First-principles data

r2SCAN run on NiPd2CoGe8 (space group C2) finished: volume per atom = 16 Å3/atom
PBEsol run on ordered La2PtPdAs0.5P1.5 (space group Imm2) finished: volume per atom = 21 Å3/atom
MACE-MPA-0 (machine-learned potential) run on AuAg3O4 (space group P-1) finished: volume per atom = 16 Å3/atom
r2SCAN run on Al4Co6NiCu (space group I4/mmm) (remark: doubtful: the cells may be in different spin or electronic states, so their differences needn't come from the stated change) finished: volume per atom = 11 Å3/atom
PBEsol run on ordered Ga0.5Al0.5P0.25As0.75 (space group Pmm2) finished: volume per atom = 22 Å3/atom
EAM (force field) run on Mo5Ta (space group P-3m1) finished: volume per atom = 16 Å3/atom
HSE06 run on ordered Cd0.8Zn0.2Se0.8S0.2 (space group P1) finished: volume per atom = 27 Å3/atom
r2SCAN run on KRhTe2 (space group R3m) finished: volume per atom = 28 Å3/atom
PBEsol run on Pd11NiCo2Sb2 (space group I4/mmm) finished: volume per atom = 15 Å3/atom
r2SCAN run on ordered Ga0.25Al0.75Sb0.25P0.25As0.5 (space group Amm2) finished: volume per atom = 24 Å3/atom
r²SCAN+rVV10 run on Cu3Ga8Ge4 (space group C2) finished: volume per atom = 17 Å3/atom
PBEsol run on CuNiSr2 (space group P63/mmc) finished: volume per atom = 29 Å3/atom
r2SCAN run on 2H delafossite AlAgO2 finished: volume per atom = 11 Å3/atom [measured: volume 11.09 Å³/atom (diffraction)]
r2SCAN run on Ga2PdIrLa (space group P4/nmm) finished: volume per atom = 19 Å3/atom
r2SCAN run on Ga3Pd (space group Cmcm) finished: volume per atom = 17 Å3/atom
PBEsol run on CsCl-type AuCs finished: volume per atom = 36 Å3/atom [measured: volume 38.60 Å³/atom (293 K, diffraction)]